DFT results

BEEF-vdW predicts that AlB2-type calcium diboride (compare: elements) has an energy of formation ΔE_f at the BEEF-vdW level of -0.155 eV atom⁻¹ and a BEEF-vdW ensemble standard deviation of the formation energy of 0.121 eV atom⁻¹.
r2SCAN+rVV10 predicts that cuprite (dicopper oxide) has a formation energy per atom of -0.49 eV atom⁻¹. Experimentally, it has a formation enthalpy of -168.6 kJ/mol, or -0.5825 eV/atom (cuprite, 298 K).
DD-r2SCANH with spin-orbit coupling gives FORh (Pmn21) a theoretical E_g of 1.44 eV.
r2SCAN gives Al5CoZr (P4/mmm) an electrical resistivity of a square nanowire 8 nm wide at 300 K (r2SCAN) of 20.9 micro-ohm cm.
r2SCAN predicts that AuCN (P6mm) has a theoretical Kane energy parameter of the lowest vertical band-to-band transition of 3.65 eV and a theoretical optical absorption edge minus bandgap of 0.38 eV.
HSE06+D3 predicts that alpha-ZrNCl (Pmmn) has an atomic volume of 18.9 Å3/atom. As measured, ZrNCl (R-3m) has a volume of 17.29 Å³/atom (diffraction).
r2SCAN+rVV10 predicts that BC2K3N2 (I4/mmm) (remark: without LO-TO splitting) has a maximum zone-center phonon frequency (no LO-TO splitting) of 1882 cm^-1.
r2SCAN+U predicts that LiNi3O4 (C2/m) has a total magnetic moment per atom of 0.12 μB/atom.
r2SCAN gives InPd3 (Pmmn) a room-temperature resistivity of 5.5 micro-ohm cm.
PBEsol with the coupling to phonons gives Re3Tc (Pm-3m) a linear specific heat coefficient of 17.50 mJ/(mol K²).
HSE06 gives beta-arsenic(III) telluride (R-3m) a theoretical direct band gap of 0.56 eV. Measurements on As2Te3 (monoclinic, C2/m) find a band gap of 1.0 eV (0 K).
HSE06 gives Ag2BaSe4Si (I-42m) a theoretical E_g of 1.20 eV. Experiment gives Ag2BaSe4Si (I-42m) a band gap of 1.83 eV (tetragonal).
PBEsol, quasi-harmonic to first order predicts that B2Mg2Rh5Si (P4/mbm) has a mean linear thermal expansivity at 300 K calculated with the PBEsol functional of 8.9 ppm/°C, a mean linear CTE (300–1000 K, PBEsol) of 9.9 ppm/°C, a thermodynamic Gruneisen parameter γ_th from PBEsol at T = 300 K of 1.97 and a PBEsol thermal pressure coefficient at 300 K of 5.72 MPa/K.
r2SCAN predicts that BiGaO3 (Cm) has a total magnetic moment per atom of 0.00 μB/atom.
HSE06 predicts that AgS2Sc (P-3m1) has a theoretical E_g of 1.86 eV.
r2SCAN predicts that Li5Pt3Sb3 (I-4m2) has a theoretical E_g of 0.00 eV.
PBEsol predicts that ScRhSb (F-43m) has a total magnetic moment per atom of 0.00 μB/atom.
Pollmann-Büttner model on r2SCAN, with the ions' screening gives LiNa2P (P63/mmc) a direct-exciton E_B with ionic screening included of 0.0230 eV and a direct exciton radius including ionic screening of 27.9 Å.
PBEsol gives Be2CoNi2Si2 (R-3m) an atomic volume of 10.3 Å3/atom.
r2SCAN gives LiF (P63/mmc) a D_calc of 2.70 g/cm3 and an energy of cohesion of 4.35 eV atom⁻¹. In the lab, LiF (Fm-3m) shows a cohesive energy of 203.8 kcal/mol. In the lab, LiF (cubic, Fm-3m) shows a density of 2.64 g/cm³ (298 K).
r2SCAN gives ordered K0.5Li2.5Sb (R-3m) a low-frequency dielectric constant of 17.7.
r2SCAN gives potassium uranate (I4/mmm) an optical permittivity ε_opt of 3.56, a lowest optical phonon frequency at Γ of 100 cm^-1, a maximum zone-center phonon frequency with LO-TO splitting of 782 cm^-1, a lowest IR-active phonon frequency of 100 cm^-1 and a static birefringence of 1.38.
r2SCAN+rVV10 predicts that AgCa2LuSe4 (Cmmm) has a D_calc of 5.78 g/cm3, an E_hull (compound itself excluded from the hull) of 20 meV atom⁻¹ and an energy of cohesion of 4.70 eV atom⁻¹.
HSE06 gives H2LiNSr2 (Pnma) a theoretical direct band gap of 2.49 eV.